DFT results

Within MS-PBEl, As4 Ga2 Mg1 Sr2 (C2/m, No. 12) (+1.5% shear strain between [100] and [010]) is found to have a calculated band gap E_g of 0.00 eV. C10H34N4Li2O22P4 (P-1) was studied in DD-r²SCANH, where its calculated band gap E_g equals 7.66 eV. Ni8CuAu3 (P-6m2) was studied in GAM, where its calculated band gap E_g equals 0.00 eV. Within WC, Al2 Ga1 P3 (P3m1, No. 156) (+1.6% uniaxial strain along [0001], other dimensions held) is found to have a calculated band gap E_g of 1.41 eV. Mg1 P2 Tl2 (P63/mmc, No. 194) was studied in DFT-HSE06, where its calculated band gap E_g equals 0.00 eV. Nb1 Ru1 Ta2 Zr2 (C2/m, No. 12) was studied in BLYP, where its calculated band gap E_g equals 0.00 eV. tantalum dioxide (P-3m1, No. 164) was studied in SCAN+rVV10, where its calculated band gap E_g equals 0.00 eV. Experiment gives TaO2 (P42/mnm) a band gap of 0.3 eV (film, spectroscopic ellipsometry). Within DD-RSH-CAM, C7H4Br2O (P21/m, No. 11) (-1.5% biaxial strain in the (010) plane) is found to have a calculated band gap E_g of 3.98 eV. Within vdW-DF, cadmium oxide (R3m, No. 160) is found to have a calculated band gap E_g of 0.00 eV. As measured, CdO (Fm-3m) has an optical gap of 2.3 eV (undoped). Within DFT-PBEsol, Lu3HfN4 (Cmmm) is found to have a calculated band gap E_g of 0.00 eV. Within DFT-PBEsol, Mn1 Sc1 Si1 (Pnma, No. 62) (on the lattice of ScMnGe) is found to have a calculated band gap E_g of 0.00 eV. Cr1 Fe1 H1 (Pmma, No. 51) was studied in HISS, where its calculated band gap E_g equals 0.00 eV. niobium monoselenide (P63/mmc, No. 194) was studied in PBEsol+DMFT, where its calculated band gap E_g equals 0.00 eV. Within r²SCAN+rVV10+SOC, C16H11ClO (P1) is found to have a calculated band gap E_g of 2.34 eV. Within DFT (LDA), Ag7 Au1 (C2/m, No. 12) is found to have a calculated band gap E_g of 0.00 eV. Ga2Al4N3As3 (P3m1) (+1.6% uniaxial strain along [1-100]) was studied in r²SCAN+D3(BJ), where its calculated band gap E_g equals 0.00 eV. C4H8I4Sn (P-421c, No. 114) was studied in rVV10, where its calculated band gap E_g equals 2.70 eV. Pb3 S4 Sn1 (Pmm2, No. 25) (-1.2% uniaxial strain along [010]) was studied in rev-vdW-DF2, where its calculated band gap E_g equals 0.00 eV. Within HSE06+D3(BJ), C3Te2 (Cmce) (at 8 GPa) is found to have a calculated band gap E_g of 0.00 eV. Within B1WC, SnO (Cmce) is found to have a calculated band gap E_g of 2.19 eV. Experiment gives SnO (P4/nmm) a band gap of 0.7 eV. C6H3Cl2NO2 (P21/m, No. 11) (at 6 GPa) was studied in PBEsol+D3, where its calculated band gap E_g equals 1.73 eV. Within HSE06+D3, CS2 (Pa-3) (-1.6% biaxial strain in the (001) plane) is found to have a calculated band gap E_g of 4.36 eV. Within r²SCAN50, F4 Mn1 Zn1 (Pnc2, No. 30) (remark: not the ground state) is found to have a calculated band gap E_g of 8.35 eV. Mn8 Sn1 (I4/mmm, No. 139) (-1% uniaxial strain along [001]) was studied in DFT-r2SCAN, where its calculated band gap E_g equals 0.00 eV.